{"formula": "BeGa₂O₄", "sg": "Fd3̄m", "xc": "r²SCAN", "density [g/cm³]": 5.62, "energy above competing phases [meV/atom]": 99, "cohesive energy [eV/atom]": 5.22}
{"formula": "Na₃LaBr₆", "sg": "R3̄", "xc": "r2SCAN+rVV10", "formation energy [eV/atom]": -1.9}
{"formula": "LuAgTe2", "sg": "P3m1", "xc": "r2SCAN+rVV10", "volume [Å³/atom]": 31}
{"formula": "CsRbNaAs₇", "sg": "P1", "xc": "r²SCAN", "volume [Å³/atom]": 36}
{"formula": "SrEuRh4As4", "sg": "P4/mmm", "xc": "r²SCAN", "formation energy [eV/atom]": -0.9}
{"formula": "Be3PN", "sg": "I212121", "xc": "r²SCAN", "density [g/cm³]": 2.51, "cohesive energy [eV/atom]": 4.47}
{"formula": "YInF₆", "sg": "Amm2", "xc": "r²SCAN", "formation energy [eV/atom]": -3.6}
{"formula": "V₃CoB₂", "sg": "Amm2", "xc": "PBE", "volume [Å³/atom]": 10}
{"formula": "ZnIr₂Te₂Se₂", "sg": "I4₁md", "xc": "a Pourbaix diagram (r2SCAN, with tabulated energies of ions and oxides)", "largest share of its atoms other than O and H that dissolve or leave as gas at pH 7 from −0.7 to 0.7 V [%]": 57, "volume of the solids with oxygen that it turns into where it is least stable at pH 7 from −0.7 to 0.7 V, over its own": 0.0, "largest driving force to decompose in water at pH 7 from −0.7 to 0.7 V [eV per atom]": 0.47}
{"formula": "rhombohedral double perovskite Ba₂BiTaO₆", "xc": "r2SCANh", "net magnetic moment [μB/atom]": 0.0}
{"formula": "Cd3MnSe4", "sg": "P-43m", "xc": "r2SCAN+rVV10", "calculated band gap [eV]": 1.2}
{"formula": "La₂RhGe₂", "sg": "C2/m", "xc": "PBE", "formation energy [eV/atom]": -0.9}